1. bismuth selenide (Bi<sub>2</sub>Se<sub>3</sub>) [P-3m1, No. 164]: r²SCAN+D3(BJ) average volume per atom 29.5 Å³/atom; vs experiment: Bi2Se3 (R-3m): volume 28.38 Å³/atom (diffraction)
2. Al<sub>2</sub>Ga<sub>4</sub>AsSb<sub>5</sub> [P3m1, No. 156]: HSE06 average volume per atom 28.1 Å³/atom
3. lithium zinc arsenide (LiZnAs) [Cmc2<sub>1</sub>, No. 36]: PBEsol average volume per atom 16.3 Å³/atom
4. AgCsPo [P4/nmm, No. 129], ε<sub>biax</sub> = +3% in the (001) plane: CAM-B3LYP+SOC average volume per atom 41.4 Å³/atom
5. PbGe<sub>4</sub>S<sub>2</sub>Se<sub>3</sub> [R3m, No. 160]: PET-OMAD-S (machine-learned potential) average volume per atom 22.0 Å³/atom
6. calcium diazenide (CaN<sub>2</sub>) [I4/mmm, No. 139]: r²SCAN+rVV10 average volume per atom 12.6 Å³/atom
7. SiGeO4 [Pnc2]: MACE-MPA-0+D3(BJ) (machine-learned potential) average volume per atom 8.6 Å³/atom
8. ordered In<sub>0.5</sub>Ga<sub>0.5</sub>Se<sub>0.75</sub>Te<sub>0.25</sub> [Cm, No. 8]: SevenNet-0+D3(BJ) (machine-learned potential) average volume per atom 28.5 Å³/atom
9. CuSc<sub>2</sub>Mg<sub>2</sub> [I4/mmm, No. 139], uniaxial strain ∥ [100]: -1.5%: SevenNet-0 (machine-learned potential) average volume per atom 21.1 Å³/atom
10. GaCdCuS<sub>3</sub> [Cm, No. 8], ε<sub>biax</sub> = -3% in the (001) plane: PBEsol average volume per atom 19.7 Å³/atom
11. ordered Ta<sub>0.75</sub>Nb<sub>0.25</sub>CoGe [P-43m, No. 215]: SevenNet-0 (machine-learned potential) average volume per atom 15.9 Å³/atom
12. AlGaCu [F-43m, No. 216]: r²SCAN+rVV10 average volume per atom 15.4 Å³/atom
13. InTlH<sub>2</sub>S<sub>2</sub> [P-1, No. 2]: rVV10 average volume per atom 23.5 Å³/atom
14. Bi<sub>3</sub>GaHf<sub>2</sub> [P-4m2, No. 115], ε<sub>biax</sub> = -1.5% in the (001) plane: PBEsol average volume per atom 23.0 Å³/atom
15. KLiCdSe2 [I-4m2]: r2SCAN average volume per atom 26.0 Å³/atom
16. CuAu<sub>3</sub>Sc<sub>2</sub> [P4mm, No. 99]: MACE-MPA-0 (machine-learned potential) average volume per atom 18.0 Å³/atom
17. In<sub>2</sub>BeSiN<sub>4</sub> [I-42m, No. 121]: r2SCAN average volume per atom 11.7 Å³/atom
18. LaIr2B2N [I4/mmm], +0.8% uniaxial strain along [001]: LDA average volume per atom 12.5 Å³/atom
19. Zn<sub>4</sub>Cd<sub>2</sub>SOTe<sub>4</sub> [C2, No. 5]: SevenNet-l3i5 (machine-learned potential) average volume per atom 26.3 Å³/atom
20. Zn3CdSSe3 [R3m]: r2SCAN average volume per atom 19.1 Å³/atom
21. Al<sub>5</sub>N<sub>2</sub>As<sub>3</sub> [R3m, No. 160]: r²SCAN+SOC average volume per atom 17.4 Å³/atom
22. Cu<sub>2</sub>YLaS<sub>4</sub> [P-3m1, No. 164]: PBEsol average volume per atom 26.8 Å³/atom
23. ordered MgS<sub>0.5</sub>Te<sub>0.5</sub> [P3m1, No. 156]: LDA average volume per atom 26.7 Å³/atom
24. Lu<sub>3</sub>N<sub>2</sub> [P-3m1, No. 164]: optB88-vdW average volume per atom 16.4 Å³/atom
25. AgCd<sub>3</sub>Ba<sub>2</sub> [R-3m, No. 166]: N12 average volume per atom 29.0 Å³/atom
26. AuRhTi<sub>4</sub> [P4/mmm, No. 123]: r2SCAN average volume per atom 16.1 Å³/atom
27. Ni<sub>2</sub>SrSi<sub>2</sub>N [I4/mmm, No. 139], uniaxial strain ∥ [100]: +3%: PBEsol average volume per atom 14.4 Å³/atom
28. Zn<sub>3</sub>PdIr<sub>2</sub> [Cmmm, No. 65]: PBEsol average volume per atom 13.4 Å³/atom
29. GaIn<sub>2</sub>P<sub>3</sub> [I-4m2, No. 119]: vdW-DF2 average volume per atom 26.9 Å³/atom
30. In2SeMoO8 [Cmmm]: PBEsol average volume per atom 12.1 Å³/atom
31. CdHg2Zn2O5 [R3m]: SevenNet-0 (machine-learned potential) average volume per atom 15.5 Å³/atom
32. wurtzite beryllium oxide [P6<sub>3</sub>mc, No. 186], ε<sub>biax</sub> = -1% in the (10-10) plane: PET-MAD-S 1.6 (machine-learned potential) average volume per atom 6.7 Å³/atom; vs experiment: unstrained BeO (P63mc): volume 6.90 Å³/atom (diffraction)